1. Rh₅Mn intermetallic in P4/mmm, tetragonal: r2SCAN meta-GGA computed band gap 0.00 eV
2. sodium bismuth titanium oxide (NaBiTi₂O₆) in R3, rhombohedral, -2.4% isotropic strain within the (0001) plane: DFT (PBEsol) computed band gap 2.65 eV [experiment: unstrained Bi0.5Na0.5TiO3 (rhombohedral perovskite, R3c): band gap = 3.07 eV (powder, UV-vis absorption)]
3. Al₂AsIn₄P₅ in P3m1, trigonal: vdW-DF-C09 computed band gap 0.90 eV
4. ordered Hf₀.₇₅Ti₀.₂₅Pd₃ in P-3m1, trigonal: HSE06 hybrid DFT computed band gap 0.00 eV
5. Bi₂CuKO₂Se₂ in P-4m2, tetragonal, keeping the AgCuBi₂O₂Se₂ lattice: r2SCAN meta-GGA computed band gap 0.89 eV
6. C49 Si₂Zr, +2% equibiaxial strain in (010), other strain components zero: vdW-DF-cx computed band gap 0.00 eV [experiment: unstrained Si2Zr (Cmcm): band gap = 0 eV (metallic, no gap)]
7. calcium ruthenium oxide (Ca₄RuO₆) in R-3c, rhombohedral, uniaxial strain ε = -0.8% along [0001]: DFT (PBEsol) computed band gap 0.00 eV
8. Al3S4 in Fd-3m: HSE06 hybrid DFT computed band gap 0.00 eV
9. AuCu₄In₃ intermetallic in P3m1, trigonal: DFT (PBEsol) computed band gap 0.00 eV
10. cyclododecasulfur (S): evGW0@r2SCAN computed band gap 3.87 eV [experiment: S (Fddd): band gap = 2.65 eV (direct)]
11. indium bismuth telluride (InBiTe) in Pnma, orthorhombic: M06-2X (remark: doubtful) computed band gap 2.77 eV
12. molybdenum chromium nitride (Mo₅CrN₆) in C2/m, monoclinic: r2SCAN meta-GGA computed band gap 0.00 eV
13. As₃Ga₆InN₄ in R3m, rhombohedral, +1% isotropic strain within the (0001) plane: r2SCAN+SOC computed band gap 0.00 eV
14. dysprosium zinc silicide (DyZnSi) in P-6m2, hexagonal: HSE06 hybrid DFT computed band gap 0.00 eV
15. Ta₂CrFe intermetallic in Pm-3m, cubic: PBEsol+DMFT computed band gap 0.00 eV
16. Hg₄Se₄TeZn in Imm2, orthorhombic: HSEsol computed band gap 0.00 eV
17. scandium aluminum gallium nitride (ScAl₂Ga₂N₅) in I-4m2, tetragonal, -1% isotropic strain within the (001) plane: HSE06 hybrid DFT computed band gap 3.65 eV
18. Mo₃S₂Se₆W in P-6m2, hexagonal: HSEsol computed band gap 0.88 eV
19. 1T-TiTe2 in P-3m1, +1% uniaxial strain along [11-20], other dimensions held: HISS computed band gap 0.00 eV [experiment: unstrained TiTe2 (P-3m1): band gap = 0 eV (metallic, no gap)]
20. GeSi5C6 in P-4m2, on the lattice of SnSi5C6: HSE06 hybrid DFT computed band gap 2.23 eV
21. calcium indium oxide (CaIn₅O₈) in F-43m, cubic: HSE06 hybrid DFT computed band gap 0.00 eV
22. Rb2KYF6 in Fm-3m: TPSS computed band gap 6.71 eV
23. AsGeRh₂ in Pmc2₁, orthorhombic: HSE12 computed band gap 0.00 eV
24. Ca2V3O8 in C2/m, +1.5% biaxial strain in the (001) plane: HISS computed band gap 3.80 eV